Simulation summary

BeO in P42/mnm
functional: GW (G₀W₀@PBE)
computed electronic band gap: 9.96 eV
experiment: BeO (P63mc): band gap = 10.6 eV

stannite CuZn2InS4 in #121
functional: PW91
remark: doubtful: it includes the strain energy of another functional's geometry
E_f: -0.65 eV/atom

ordered Na0.5Li0.5SbF6 in #166, under biaxial strain of +1.6% in the (10-10) plane
functional: GGA-PBE
ΔE vs. the undeformed cell: 0.506 meV per atom
average in-plane normal stress (+ tensile, − compressive): 0.555 GPa

rocksalt KCl in #225
functional: GGA-PBEsol
computed electronic band gap: 5.12 eV
experiment: band gap = 8.7 eV

aluminum gallium arsenide (AlGa2As3) in #119
functional: GGA-PBEsol
average volume per atom: 22.8 Å^3/atom

hexagonal VSi2, under biaxial strain of +2% in the (0001) plane
functional: PET-OMAD-S (machine-learned potential)
average volume per atom: 12.8 Å^3/atom
experiment: unstrained VSi2 (P6422): volume = 12.82 Å³/atom (diffraction)

4H-ZnS, under biaxial strain of +3.6% in the (0001) plane
functional: GGA-PBEsol
ΔE vs. the undeformed cell: 22.08 meV per atom
average in-plane normal stress (+ tensile, − compressive): 5.146 GPa

mercury oxide (Hg2O) in #224
functional: GGA-PBE
remark: doubtful
density of states N(E) averaged over approximately EF ± 0.2 eV: 0.342 states/eV per atom

ordered CdS0.4Se0.6 in #12, shear strain of +4.5% between the [100] and [010] directions
functional: MACE-MPA-0 (machine-learned potential)
ΔE vs. the undeformed cell: 4.060 meV per atom
σ_shear: 1.266 GPa

manganese iron arsenide (MnFeAs) in #189, +3% (10-10) biaxial strain, out-of-plane dimension fixed
functional: GGA-PBE
mean nearest-neighbour distance: 2.470 Å
minimum first-shell coordination distance d_min of As: 2.401 Å
longest As–X distance (X = first-shell neighbor): 2.638 Å

Ti2TaAl3 in P4/mmm
functional: GGA-PBE
density of states N(E) averaged over approximately EF ± 0.2 eV: 0.685 states/eV per atom

tantalum titanium silicide (TaTi3Si4) in #47, under biaxial strain of -1.2% in the (100) plane
functional: MACE-MPA-0 (machine-learned potential)
average volume per atom: 14.7 Å^3/atom

Mg2ScPO2 in #139, pressurized to 8 GPa
functional: GGA-PBEsol
density of states N(E) averaged over approximately EF ± 0.2 eV: 0.018 states/eV per atom

bismuth selenide (Bi2Se) in #164, under biaxial strain of +3% in the (10-10) plane
functional: GGA-PBE
remark: doubtful
density of states N(E) averaged over approximately EF ± 0.4 eV: 0.460 states/eV per atom
ΔE vs. the undeformed cell: 8.380 meV per atom

ordered AlP0.25As0.5Sb0.25 in #25, under biaxial strain of +2% in the (001) plane
functional: GGA-PBEsol
lattice constant a: 4.146 Å
cell parameter along the b axis: 8.312 Å
c-axis lattice parameter: 5.601 Å
ρ_calc: 3.531 g/cm3
mean nearest-neighbour distance: 2.459 Å
minimum first-shell coordination distance d_min of P: 2.382 Å

ZrSn2Si3O12 in #1
functional: SevenNet-l3i5+D3(BJ) (machine-learned potential)
average volume per atom: 14.7 Å^3/atom